{"formula": "Sc3InGaN5", "sg": "R3m", "xc": "LDA", "density [g/cm³]": 5.996, "mean distance to the nearest neighbour [Å]": 2.195, "lattice constant a [Å]": 3.148, "lattice constant c [Å]": 37.70, "mean distance from In to its 6 nearest neighbours [Å]": 2.274, "mean distance from Ga to its 6 nearest neighbours [Å]": 2.157}
{"formula": "ZrHfCN", "sg": "#160", "case": "B dopant on a C site (B_C), site fraction 1/7", "xc": "PBEsol", "density of states within about 0.4 eV of the Fermi level [states/eV per atom]": 0.240}
{"formula": "MoTi", "sg": "#65", "case": "(010) facet, slab thickness = 6.9 Å", "xc": "LDA", "remark": "doubtful: it includes the strain energy of another functional's geometry", "surface energy [J/m²]": 2.52}
{"formula": "BaTe3", "sg": "#113", "case": "(100) facet, slab thickness = 15.8 Å", "xc": "PBE", "remark": "doubtful: it includes the strain energy of another functional's geometry", "surface energy [J/m²]": 0.15}
{"formula": "AlInPAs", "sg": "#160", "case": "(11-20) facet, slab thickness = 8.2 Å", "xc": "r2SCAN", "ionization potential [eV]": 5.58}
{"formula": "Al2In2PSb3", "sg": "#156", "xc": "PBEsol", "lattice constant a [Å]": 4.360, "lattice constant c [Å]": 14.34}
{"formula": "BiSbTe3", "sg": "#160", "case": "ultrathin sheet, number of layers: 1", "xc": "PBE0@PBE", "theoretical band gap [eV]": 1.77}
{"formula": "Pd4Se4Te3S", "sg": "#1", "xc": "PBE", "remark": "doubtful: the cell and its end members may not have kept one structure", "energy of mixing from PdSeS and PdSeTe in the Pca21 structure [meV/atom]": 28.82}
{"formula": "Al2Ga3PSb4", "sg": "#8", "xc": "r2SCAN", "remark": "doubtful: it includes the strain energy of another functional's geometry", "formation energy [eV per atom]": -0.28}
{"formula": "Al5GaP6", "sg": "#12", "xc": "PBE", "formation energy [eV per atom]": -0.31}
{"formula": "MnSb", "sg": "#194", "case": "(11-20) facet, slab thickness = 4.0 Å", "xc": "PBEsol", "net magnetic moment [μB per atom]": 1.43}
{"formula": "CuAl2", "sg": "#47", "xc": "PBEsol", "volume [Å³ per atom]": 14.3, "experiment": "CuAl2 (I4/mcm): volume 14.96 Å³/atom (diffraction)"}
{"formula": "Ga2NbSc", "sg": "#123", "case": "(110) facet, slab thickness = 6.1 Å", "xc": "PBEsol", "work function [eV]": 3.91}
{"formula": "Ag2ZnSnO4", "sg": "C2/m", "xc": "PBE", "elastic Debye temperature [K]": 300.2}
{"formula": "BC8 C", "case": "(001) facet, d_slab = 8.9 Å, hydrogen termination", "xc": "PBE0@PBE", "ionization potential [eV]": 4.40}
{"formula": "alpha-GeSe", "sg": "#62", "case": "ultrathin sheet, number of layers: 2", "xc": "rVV10", "electron affinity [eV]": 3.73, "experiment": "GeSe (Pnma): electron affinity 4.27 eV (ionisation energy less the band gap)"}
{"formula": "ilmenite-type LiNbO3", "sg": "R-3", "xc": "HSE06@PBE", "theoretical widest gap near the Fermi level [eV]": 5.909, "theoretical gap between filled and empty levels [eV]": 5.909, "experiment": "LiNbO3 (trigonal, R3c): band gap 4.0 eV"}
{"formula": "In3P2As", "sg": "#156", "case": "(11-20) facet, slab thickness = 8.4 Å", "xc": "PBEsol", "mean distance to the nearest neighbour [Å]": 2.540, "distance between the film's outermost nuclei [Å]": 7.085, "shortest distance between two atoms [Å]": 2.513}
{"formula": "Sn2CuAu", "sg": "#164", "case": "(10-10) facet, slab thickness = 11.0 Å", "xc": "PET-OMat-S (machine-learned potential)", "surface energy [J/m²]": 0.61}
{"formula": "AuInSn", "sg": "R-3m", "case": "(10-11) surface, 8.0 Å film", "xc": "PBE+D3", "remark": "doubtful: it includes the strain energy of another functional's geometry", "surface energy [J/m²]": 0.77}
{"formula": "Mo3WSe4Te4", "sg": "#156", "xc": "HSE06@PBE", "theoretical widest gap near the Fermi level [eV]": 0.888, "theoretical gap between filled and empty levels [eV]": 0.888}
{"formula": "In3ScTe4", "case": "(100)-cut slab, thickness ~8 Å, Se replacing the outermost Te atoms", "xc": "PBE", "theoretical band gap [eV]": 0.86}
{"formula": "NiPdSi4", "sg": "#166", "case": "(11-20) facet, slab thickness = 7.9 Å", "xc": "PBEsol", "mean distance to the nearest neighbour [Å]": 2.358, "distance between the film's outermost nuclei [Å]": 6.067, "shortest distance between two atoms [Å]": 2.278}
{"formula": "TaN", "sg": "#194", "case": "neutral vacant N site (Va_N), N-rich limit, 36-atom supercell", "xc": "PBE", "formation energy [eV]": 2.59}
{"formula": "Co2CuAu3In6", "sg": "P2/m", "xc": "PBEsol", "remark": "doubtful", "net magnetic moment [μB per atom]": 0.12}
{"formula": "h-MgO", "case": "(11-20) facet, slab thickness = 10.5 Å", "xc": "MACE-MPA-0 (machine-learned potential)", "surface energy [J/m²]": 1.08, "experiment": "MgO (Fm-3m): surface energy 1.2 J/m² (experimental)"}
{"formula": "C11b Cr2Al", "sg": "I4/mmm", "case": "(110) surface, 10.3 Å film", "xc": "LDA", "remark": "doubtful", "density of states within about 0.2 eV of the Fermi level [states/eV per atom]": 0.844}
{"formula": "ReSSe", "sg": "#164", "case": "ultrathin sheet, number of layers: 4", "xc": "r2SCAN+rVV10", "work function [eV]": 4.36}
{"formula": "Nb2CAs MAX phase", "case": "neutral As self-interstitial (As_i), cell size N_atoms = 32", "xc": "r2SCAN", "density of states within about 0.4 eV of the Fermi level [states/eV per atom]": 0.374}
{"formula": "TiHfSr2O6", "sg": "#225", "xc": "SevenNet-0 (machine-learned potential)", "remark": "doubtful: the cell and its end members may not have kept one structure", "energy of mixing from SrTiO3 and SrHfO3 in the Pm-3m structure [meV/atom]": 3.517}
{"formula": "CaFCl", "case": "ultrathin sheet", "xc": "PBE", "lattice constant a [Å]": 3.957, "height between the outermost atoms [Å]": 11.18}
{"formula": "SnSb", "sg": "#119", "case": "(100) facet, slab thickness = 8.9 Å", "xc": "PBEsol", "work function [eV]": 4.37}